r²SCAN predicts that BaRu$_2$Sn$_2$ in I4/mmm, tetragonal has a formation enthalpy of -0.27 eV atom⁻¹.
rev-vdW-DF2 predicts that BaAl2AuZn in I4mm has an average volume per atom of 22.5 Å3/atom.
r2SCAN+rVV10 predicts that r-BN in R3m (at 3 GPa) has an average volume per atom of 8.2 Å3/atom. In the lab, BN (F-43m) at ambient pressure shows a volume of 5.91 Å³/atom (diffraction).
optB88-vdW predicts that MgHf$_2$Ir in Fm$\bar{3}$m, cubic has a mean density of states in a window of roughly ±0.2 eV centred on E$_F$ of 0.917 states/eV per atom and a Fermi-surface average of v$_F$ of 2.808 10⁵ m/s.
r2SCAN+D3(BJ) predicts that MgAl$_2$SnO$_6$ in P$\bar{3}$m1, trigonal (remark: doubtful) has a κ$_{ph}$ ∥ c at 300 K of 2.854 W/mK.
optB88-vdW gives WMo$_2$S$_2$Se$_4$ in Cm, monoclinic a formation enthalpy of -0.78 eV atom⁻¹.
r²SCAN predicts that W$_2$VSi$_6$ in C222, orthorhombic has a ρ(300 K) of 32.0 μΩ·cm.
r2SCAN+D3(BJ) predicts that Zr$_2$Sn$_2$PtS$_{10}$ in P$\bar{3}$m1, trigonal (remark: without LO-TO splitting) has a top zone-centre optical mode of 368 cm^-1.